Simulation summary

[r²SCAN] B31 RhSi: unscreened plasma energy of free electrons = 2.52 eV, least unscreened plasma energy over polarisations = 1.22 eV, sunlight absorbed by an opaque piece = 56 %, daylight through a 10 nm film = 26 %, mean interband ε2 from 800 to 2500 nm = 9.4; vs lab value: RhSi (P213): plasma energy 1.39 eV (Drude fit to the optical conductivity from reflectivity)
[r²SCAN] SrPdPtAl₅ (Imm2): unscreened plasma energy of free electrons = 4.92 eV, least unscreened plasma energy over polarisations = 4.41 eV, lowest plasmon = 14.57 eV, plasmonic quality −ε1/ε2 at 633 nm = 0.22, sunlight absorbed by an opaque piece = 38 %, daylight through a 10 nm film = 27 %
[r²SCAN] Ca₂Mg₂In₂N (I4₁/amd): unscreened plasma energy of free electrons = 3.39 eV, least unscreened plasma energy over polarisations = 2.35 eV, lowest plasmon = 8.01 eV, sunlight absorbed by an opaque piece = 48 %, daylight through a 10 nm film = 22 %, width of hyperbolic range = 0.00 eV
[r²SCAN] CaNiAu (Imma): unscreened plasma energy of free electrons = 3.47 eV, least unscreened plasma energy over polarisations = 3.20 eV, lowest plasmon = 9.39 eV, plasmonic quality −ε1/ε2 at 633 nm = 0.47, sunlight absorbed by an opaque piece = 35 %, daylight through a 10 nm film = 28 %
[r²SCAN] CaPd₄Bi₂ (P4₂/mnm): unscreened plasma energy of free electrons = 3.32 eV, least unscreened plasma energy over polarisations = 2.69 eV, lowest plasmon = 11.50 eV, plasmonic quality −ε1/ε2 at 633 nm = 0.53, sunlight absorbed by an opaque piece = 38 %, daylight through a 10 nm film = 32 %
[r²SCAN] Sc₆Ni₂Pt (Immm): unscreened plasma energy of free electrons = 1.70 eV, least unscreened plasma energy over polarisations = 1.49 eV, lowest plasmon = 12.42 eV, plasmonic quality −ε1/ε2 at 633 nm = 0.12, sunlight absorbed by an opaque piece = 44 %, daylight through a 10 nm film = 26 %
[r²SCAN] SrAu₃Al₃ (Pmmn): unscreened plasma energy of free electrons = 4.77 eV, least unscreened plasma energy over polarisations = 3.54 eV, lowest plasmon = 12.97 eV, plasmonic quality −ε1/ε2 at 633 nm = 1.1, sunlight absorbed by an opaque piece = 32 %, daylight through a 10 nm film = 39 %
[r²SCAN] SrCu₂Sb₂ (C2/m): unscreened plasma energy of free electrons = 2.07 eV, least unscreened plasma energy over polarisations = 1.36 eV, lowest plasmon = 13.09 eV, sunlight absorbed by an opaque piece = 49 %, daylight through a 10 nm film = 23 %, width of hyperbolic range = 0.00 eV